Computed values

When TaW3C2N2 in Cm (+1.6% uniaxial strain along [001], other dimensions held) is calculated with SCAN, the density of states within about 0.2 eV of the Fermi level is 0.217 states/eV per atom.
When Sr2ScIn3O8 in R-3m is calculated with hybrid DFT (HSE06), the density is 5.528 g/cm³, the mean distance to the nearest neighbour is 2.194 Å, the lattice constant a is 6.680 Å, the lattice constant c is 16.15 Å and the mean distance from the Sc site to its 6 nearest neighbours is 2.152 Å.
When ordered Si0.5Ge1.5N2O in P1 (+3% biaxial strain in the (001) plane) is calculated with DFT (PBEsol), the mean electron effective mass is 0.36 electron masses.
When Y2Pt in Pnma is calculated with SG4 (remark: doubtful: it includes the strain energy of another functional's geometry), the formation energy is -0.87 eV per atom.
We ran v2-sregTM on Fe7RhNi2 in P3m1 (remark: doubtful) and found that its density of states within about 0.2 eV of the Fermi level is 1.065 states/eV per atom, its spin polarisation near the Fermi level is -12.89 % and its largest spin moment on one atom is 2.528 μB.
We ran GW (G0W0@PBE) on B2 IrAl in Pm-3m (+1.5% biaxial strain in the (111) plane, other dimensions held) (remark: doubtful) and found that its mean Fermi velocity is 4.081 10⁵ m/s.
When CsMgIrCl6 in P312 is calculated with DFT (r2SCAN) (remark: doubtful), the mean electron effective mass is 5.09 electron masses.
We ran r2SCAN0 on C18H24N2O4 in P-1 (at 2 GPa) and found that its computed smallest direct gap is 2.385 eV.
We ran DFT (r2SCAN) on Zr2Si2CGe3 in Cmm2 and found that its computed band gap is 0.00 eV.
We ran hybrid DFT (HSE06) on Ga4SbAs3 in Cm and found that its volume is 24.4 Å³ per atom.
When UIr in P21/c is calculated with optPBE-vdW, the net magnetic moment is 0.67 μB per atom. As measured, it has a saturation moment per atom of 0.25 μB (2 K, magnetisation along the easy axis).
When WAl8 in I4/mmm is calculated with hybrid DFT (HSE06), the density of states within about 0.2 eV of the Fermi level is 0.421 states/eV per atom.
We ran DFT (r2SCAN) on Nb3Ru5Ni4 in Pmmm and found that its longest distance from Nb to its first shell of neighbours is 2.698 Å.
When Hf2ScN in R3m is calculated with DFT (PBEsol), the density of states within about 0.2 eV of the Fermi level is 0.822 states/eV per atom and the mean Fermi velocity is 2.296 10⁵ m/s.
When Li2TlGaSe4 in Ama2 is calculated with OFR2 (remark: doubtful: it includes the strain energy of another functional's geometry), the formation energy is -0.78 eV per atom.
We ran SCAN0 on hafnium trisulfide in P21/m (+3% uniaxial strain along [100], other dimensions held) and found that its computed smallest direct gap is 2.872 eV. When HfS3 (monoclinic ZrSe3-type, P21/m) is measured, the smallest direct gap is 2.3 eV (nanostructure, UV-vis-NIR absorption).
We ran hybrid DFT (HSE06) on SrAu3Ni2 in P6/mmm (remark: doubtful: the run may have ended in a false, metastable or unconverged electronic or spin state) and found that its net magnetic moment is 0.16 μB per atom.
When ordered Cd0.2Zn0.8S0.4Se0.6 in R3m (-1.2% biaxial strain in the (0001) plane) is calculated with PET-OMat-S (machine-learned potential), the volume is 23.0 Å³ per atom.
We ran hybrid DFT (HSE06) on ordered Hf3Zr0.5Ti0.5N in P4/mmm (P4/mmm order with 67% unlike pairs) and found that its density of states within about 0.4 eV of the Fermi level is 0.705 states/eV per atom.
We ran PET-OMat-S (machine-learned potential) on Ta2NbMo6 in C2/m and found that its volume is 16.5 Å³ per atom.
We ran DFT (PBEsol) on Au8In in I4/mmm (-1.5% uniaxial strain along [110]) and found that its volume is 17.4 Å³ per atom.
When La12CoAuIn4 in P-62m is calculated with DFT (PBEsol), the density of states within about 0.4 eV of the Fermi level is 1.133 states/eV per atom.
We ran PET-OMat-S (machine-learned potential) on Al3NbMo4 in P4/mmm (-0.5% biaxial strain in the (100) plane) and found that its volume is 15.8 Å³ per atom.
We ran DFT (LDA) on V4Si2CN in P-3m1 and found that its formation energy is -0.91 eV per atom.
We ran revM06 on AlBNP in C2/m (at 10 GPa) and found that its computed smallest direct gap is 3.804 eV.
When Au3Pd in I4/mmm is calculated with EAM (force field), the volume is 16.4 Å³ per atom.
When PbSn2Se3 in Immm (+0.75% biaxial strain in the (001) plane) is calculated with DFT (r2SCAN), the energy relative to the unstrained cell is 0.969 meV/atom and the mean in-plane stress, positive in tension is 0.708 GPa.
When La2CrCo3P4 in P-4m2 is calculated with MACE-MPA-0 (machine-learned potential), the volume is 15.6 Å³ per atom.
We ran HSE06+D3 on C7H6Cl4N2O2 in Cc (at 4 GPa) and found that its computed band gap is 3.79 eV.
We ran DFT (LDA) on ordered Sn0.75Ge0.25O2 in Pmmm and found that its computed band gap is 0.56 eV.
When PuPt2 in Fd-3m is calculated with DFT (LDA) (remark: without LO-TO splitting), the highest zone-center phonon frequency is 244 cm⁻¹.
We ran SCAN+rVV10 on Au5AgSb in P4/mmm and found that its density of states within about 0.2 eV of the Fermi level is 0.418 states/eV per atom.